Compound, Symmetry, System, Theory, Calculated band gap [eV], experiment
Ce2YH6, #139, -, DFT-r2SCAN, 0.00, -
LiAlBPN4, #82, -, DFT-r2SCAN, 3.95, -
Li4Mg2ZnNb2S9, #12, -, DFT-r2SCAN, 0.38, -
Ta2NO7, #6, -, r2SCAN+rVV10, 1.45, -
ZnWSiN4, #148, -, DFT-r2SCAN, 1.49, -
Li3MgBe2P3, I4mm, -, DFT-r2SCAN, 0.32, -
InGaV2O6, #12, -, r2SCAN+U, 1.18, -
Cs3Sb3O8, #164, -, DFT-r2SCAN, 1.33, -
CuMg4V2O10, #1, -, DFT-HSE06, 2.89, -
Bi4O5S, #15, -, r2SCAN+rVV10, 1.47, -
RbCaScS3, #11, -, DFT-HSE06, 2.89, -
Ni7Fe10O24, #2, -, DFT-r2SCAN, 0.00, -
VZn3, #221, no spin, DFT-r2SCAN, 0.00, -
Cd3TeO5, #71, -, r2SCAN+rVV10, 0.00, -
InRuO3, #2, no spin, DFT-r2SCAN, 0.32, -
Ca3SeF4, #166, -, DFT-HSE06, 3.93, -
rock-salt LaAs, -, -, DFT-HSE06, 0.00, -
MgCo2Ga, Fm-3m, -, DFT-r2SCAN, 0.00, -
Si3O4N2H2, #122, -, DFT-HSE06, 5.80, -
In7Pa3O18, #2, -, DFT-HSE06, 3.74, -
KBa2Be2(BC4O12)(CO3)2, #5, -, DFT-HSE06, 7.10, -
ScIn(BO3)2, #148, -, DFT-r2SCAN, 4.83, -
LaVO4, #88, -, DFT-r2SCAN, 3.51, "LaVO4 (P21/c): optical gap 3.4 eV (roughly, from a Tauc plot that assumes an indirect gap, at room temperature, by diffuse reflectance, on a polycrystal)"
LiV2O3, #12, -, r2SCAN+U, 0.00, -
TaOI2Cl, #12, -, DFT-HSE06, 2.22, -
Y2MnNi2Ge5, Ibam, -, DFT-r2SCAN, 0.00, -
MoH2F8, P1, -, r2SCAN+rVV10, 3.96, -
K2TiO2Te, #63, -, DFT-HSE06, 2.89, -
Th5Pt4Cd, #83, -, DFT-HSE06, 0.00, -
BaCN2, I4/mcm, -, DFT-HSE06, 3.83, -
BaV2F12, #166, -, GW (G₀W₀@r2SCAN), 6.74, -
CaCdSe2, P3m1, -, DFT-r2SCAN, 1.53, -